Al2 Fe1 Mn1 in Cmcm, No. 63; hybrid DFT (HSE06); magnetic moment per atom 1.4 μ_B/atom; vs measured: Al2 Fe1 Mn1 (alloy, Pm-3m): saturation moment per atom = 0.4725 μB (5 K, vibrating sample magnetometry)
HfTiAg2 in P4mm; rev-vdW-DF2 (remark: doubtful: it includes the strain energy of another functional's geometry); ΔH_f -0.1 eV/atom
B1 Ge10 Sn1 in P1, No. 1, middle dopant–dopant configuration; DFT (LDA) (remark: doubtful: it includes the strain energy of another functional's geometry); pair interaction energy (negative = attractive) 0.105 eV
In2 Se1 Te1(11-20) surface in R-3m, No. 166, 8.5-Å-thick slab; DFT (r2SCAN); surface energy σ 0.3 J m-2
half-Heusler VCoGe, neutral Ge-on-vanadium antisite, relative to the pure elements, supercell of 24 atoms; OFR2 (remark: doubtful: it includes the strain energy of another functional's geometry); E_form 1.7 eV
As2 B5 N3 in Cm, No. 8, Sb substitutional on As (site 1 of 2), site fraction 1/6; DFT (r2SCAN); substitutional energy 3.3 eV
TiS5 in Cmcm, sheet, 2 layers; DFT (LDA); workfunction 5.3 eV
B2 C1 Ni2 Sc1, (100) slab, film thickness ~8 Å, plane indexed on the ordered lattice, Pd replacing the outermost Ni atoms; DFT-PBEsol; average nearest-neighbor distance ⟨d_NN⟩ 1.806 Å; thickness excluding van der Waals radii 7.228 Å; d_NN between a substituted site and the rest of the film 2.127 Å